First-principles data

At the r²SCAN level, tetragonal O3 W1 (#113) (-0.75% biaxial strain in the (100) plane) shows a min. optical phonon freq. at Γ (imag. as negative) of 65.07 1/cm.
At the GGA-PBEsol level, tetragonal In1 Ti1 Zr1 (#107) (remark: without LO-TO splitting) shows a maximum zone-center phonon frequency (no LO-TO splitting) of 234 1/cm.
According to PET-MAD-S 1.6 (machine-learned potential), monoclinic Pt1 Ru1 Si4 Ti4 (#12) has a V/N of 14.8 Å³/atom.
According to LDA, monoclinic Br4 Li1 Sc1 (#10) has a formation energy of -1.97 eV/atom.
At the r²SCAN level, tetragonal Cr1 Mn2 Ni1 (#123) (-0.75% uniaxial strain along [100]) (remark: doubtful; without LO-TO splitting) shows a maximum zone-center phonon frequency (no LO-TO splitting) of 254 1/cm.
Experimentally, TiPdGe (P-62m) has a volume of 15.52 Å³/atom (293 K, diffraction). According to r2SCAN+SOC, half-Heusler TiPdGe has a V/N of 17.3 Å³/atom.
At the GGA-PBEsol level, Co2RuSi2 (I4/mmm) shows a formation energy of -0.20 eV/atom.
At the r²SCAN level, tetragonal Ga1 In1 Na2 S4 (#82) shows a V/N of 24.6 Å³/atom.
At the PET-OMat-S (machine-learned potential) level, tetragonal Al2 Co1 Ti1 (#123) shows a VRH shear modulus G of 82.56 GPa, a VRH-averaged elastic modulus E of 204.7 GPa, a second-order elastic constant C11 of 212.8 GPa, a second-order elastic constant C12 of 69.58 GPa, a second-order elastic constant C13 of 104.5 GPa and a second-order elastic constant C33 of 196.3 GPa.
According to r²SCAN, Ti2ZnN (P63/mmc) (+2.4% uniaxial strain along [1-100], other dimensions held) has an average nearest-neighbor distance of 2.260 Å, a shortest N nearest-neighbour distance of 2.071 Å and a maximum first-shell N–neighbour separation r_max of 2.097 Å.
According to r²SCAN, rhombohedral Au1 Ba1 Zn2 (#166) (on the lattice of BaPdZn2) has an average nearest-neighbor distance of 2.783 Å and an avg. NN distance at the Au site (6 neighbors) of 2.598 Å.
At the GGA-PBEsol level, orthorhombic Mn1 O6 Pd2 Pt1 (#65) shows a magnetization M of 0.35 μ_B/atom.
At the r²SCAN level, monoclinic Ag1 Au1 Ni10 (#12) (remark: doubtful) shows a VRH shear modulus G of 77.34 GPa, a VRH-averaged elastic modulus E of 203.5 GPa, a highest Gamma-point phonon wavenumber of the calculated cell of 278.3 1/cm, an energy of mixing ΔE_mix (reference states: AuNi5 and AgNi5, both in space group Cmmm) of -5.259 meV atom⁻¹, a ν (Hill average) of 0.316 and a vL (polycrystal) of 5.221 km/s.
At the optB88-vdW level, orthorhombic Cu1 Ir3 (#65) shows a density of states within about 0.2 eV of the Fermi energy of 1.579 states/eV per atom and a mean Fermi speed of 3.130 10⁵ m/s.
According to HSE, Zn6TaV3O16 (Cm) has a formation energy of -2.06 eV/atom.
At the PBEsol+DMFT level, orthorhombic Ag1 Cr1 O2 (#63) shows a maximum dynamically screened moment of a d shell in the paramagnetic state of 2.881 μ_B and a max. instantaneous d moment of 3.034 μ_B.
According to GGA-PBEsol, PtIr2CuAl4 (P4mm) has a V/N of 13.5 Å³/atom.
According to HSE, Ga3AlBi3As (Pm) has a VRH shear modulus G of 28.74 GPa, a VRH-averaged elastic modulus E of 71.90 GPa, a ν (Hill average) of 0.251, a vL (polycrystal) of 3.626 km/s, an aggregate shear-wave velocity VS of 2.091 km/s and a θD from the mean sound velocity of 223.4 K.
According to GGA-PBEsol, Cu3TaSe3Te (R3m) has a mh* (harmonic average over directions) of 0.485 m0, a VRH shear modulus G of 25.26 GPa, a VRH-averaged elastic modulus E of 62.53 GPa, a second-order elastic constant C11 of 68.97 GPa, a second-order elastic constant C12 of 20.27 GPa and a second-order elastic constant C13 of 26.93 GPa.
According to PET-MAD-S 1.6 (machine-learned potential), orthorhombic Ga1 In5 P6 (#21) (remark: without LO-TO splitting) has a maximum zone-center phonon frequency (no LO-TO splitting) of 344 1/cm.
At the r²SCAN level, trigonal Ba1 Mg6 N6 Sr2 (#162) shows a density ρ of 4.052 g/cm^3, an average nearest-neighbor distance of 2.272 Å, a length of lattice vector a of 6.297 Å, a unit-cell edge length c of 6.472 Å, an average nearest-neighbor distance around Sr (CN = 6) of 2.791 Å and an average nearest-neighbor distance around Ba (CN = 6) of 2.817 Å.
At the r²SCAN level, tetragonal Ag2 Ga1 In1 S4 (#82) shows a min. optical phonon freq. at Γ (imag. as negative) of 32.31 1/cm.
At the r2SCAN+D3(BJ) level, Zr2PtS4Se2 (C2/m) (remark: doubtful) shows an electron effective mass m* of 0.41 m0.
According to SevenNet-0 (machine-learned potential), orthorhombic Mo1 Nb5 (#65) has a V/N of 17.9 Å³/atom.